First-principles data

AlBN2 (P-4m2), (100) surface, 9.8 Å film / PBEsol / surface energy γ 2.02 J m⁻²
PbSnSSe (Pm), sheet, 1 layer / GAM (remark: doubtful: it includes the strain energy of another functional's geometry) / formation energy per atom -0.32 eV atom⁻¹
B2 iron monoaluminide, chromium on the iron site (Cr_Fe), sublattice concentration 1/16 / r²SCAN (remark: doubtful) / DOS within ~0.4 eV of EF 0.524 states/eV per atom / spin polarisation near the Fermi level -41.41 % / net μ_spin per cell 20.2 Bohr magnetons / maximum atom-resolved spin moment 2.907 Bohr magnetons
kotulskite (palladium monotelluride) (P6₃/mmc) / HSE06 / theoretical band-gap energy 0.00 eV; vs lab value: band gap 0 eV (NiAs type, a metal, no gap)
hafnium tantalum aluminum carbide Hf₂TaAlC₃ (R3m), neutral vacancy on the aluminum sublattice (V_Al), 28-site supercell / MS-PBEl / DOS within ~0.4 eV of EF 0.327 states/eV per atom
hafnium zirconium nitride Hf₂ZrN (Cmmm), (1 0 0) slab, 7.2 Å thick / r2SCAN+SOC / electron work function 4.00 eV
cotunnite lead chloride / PBEsol / cell volume per atom 26.1 A^3/atom; vs lab value: volume 25.91 Å³/atom (diffraction)
Nb-Ir-Rh compound Nb₂Ir₉Rh (P4/mmm) / optB86b-vdW / DOS within ~0.4 eV of EF 0.820 states/eV per atom
Nb-Rh compound NbRh (P4/mmm), palladium on the rhodium site (Pd_Rh), Pd doping level: 6.25% / BEEF-vdW / DOS within ~0.4 eV of EF 0.864 states/eV per atom
ZrTi4NbN6 (P3m1), neutral N vacancy (site 4 of 6), 48-atom cell / vdW-DF2 (remark: doubtful: the cells may differ in a second way, such as a distortion that only some of them made, so their differences needn't come from the stated change) / DOS within ~0.4 eV of EF 0.431 states/eV per atom
nickel indium phosphide Ni₅InP (P4/mmm), sulfur on the phosphorus site (S_P), sublattice concentration 1/4 / SevenNet-0 (machine-learned potential) / energy of substitution 1.05 eV
Pd6Cu2B (Fm-3m), Li substituting for Pd, 1 in 24 / r2SCAN+rVV10 (remark: doubtful) / energy of substitution -0.29 eV